With DFT-LDA, we obtain for the (101) surface of Cl4K2O2Os [I4/mmm, #139] (10.8 Å film) a calculated smallest direct gap of 1.560 eV. Calculations on Zn2SnGeAs4 [I-4] with HSE06 hybrid DFT yield a calculated smallest direct gap of 0.826 eV. Calculations on a film, in (100) orientation, of AgMgRbTe2 (about 9 Å thick, with Se for the outermost Te) with DFT (PBEsol) yield a calculated smallest direct gap of 1.235 eV. Calculations on the (10-10) surface of Cd2ZnSe3 [P31m] (12.6 Å film) with DFT (PBEsol) yield a calculated smallest direct gap of 1.414 eV. Experiment gives bulk Cd2ZnSe3 (alloy, P63mc) a band gap of 1.99 eV (295 K, photoluminescence). Calculations on the (100) surface of Cs2TeCl4Br2 [I4/mmm] (11.3 Å film) with HISS yield a calculated smallest direct gap of 3.603 eV. With DFT (PBEsol), we obtain for a film, in (100) orientation, of BaN2Zr (about 10 Å thick, with Pb for the outermost Ba) a calculated smallest direct gap of 1.296 eV. With HSE06 hybrid DFT, we obtain for AsCdCs2H [P2_1/m, #11] a calculated smallest direct gap of 2.113 eV. Calculations on the (110) surface of CuSbS2 (copper antimony disulfide) [C2/c, #15] (14.7 Å film) with r2SCAN meta-GGA yield a calculated smallest direct gap of 0.468 eV. Experiment gives bulk CuSbS2 (Pnma) a smallest direct gap of 1.45 eV (powder, diffuse reflectance). With HISS, we obtain for the (010) surface of Cl4CsCu2Tl [I222, #23] (4.0 Å film) a calculated smallest direct gap of 5.223 eV. Calculations on N2OTaY [Pmc2_1, #26] with vdW-DF-C09 yield a calculated smallest direct gap of 1.624 eV. In the lab, N2OTaY (alloy, Pnma) shows a band gap of 2.1 eV (diffuse reflectance). Calculations on the (010) surface of AsBiCa2Cd [Cmc2_1, #36] (8.1 Å film) with HISS yield a calculated smallest direct gap of 1.215 eV. Calculations on a 2D slab of Pt2Se5TeZr [Cm, #8] (3 layers) with HSEsol yield a calculated smallest direct gap of 1.071 eV. With HSE06 hybrid DFT, we obtain for the (100) surface of Cl2SiSr3 [Immm, #71] (12.2 Å film) a calculated smallest direct gap of 0.577 eV. Calculations on ordered In0.6Al0.4P [C2, #5] with r2SCAN meta-GGA yield a calculated smallest direct gap of 2.059 eV. As measured, In0.6Al0.4P (alloy, P63mc) has a band gap of 2.23 eV (nanostructure, 300 K, photoluminescence). Calculations on the (11-20) surface of ordered Cd0.75Hg0.25S0.5Se0.5 [R3m, #160] (4.2 Å film) with HSE12 yield a calculated smallest direct gap of 2.913 eV. Calculations on the (100) surface of AsSbSr3 [Pmmn, #59] (4.7 Å film) with HSEsol yield a calculated smallest direct gap of 0.491 eV.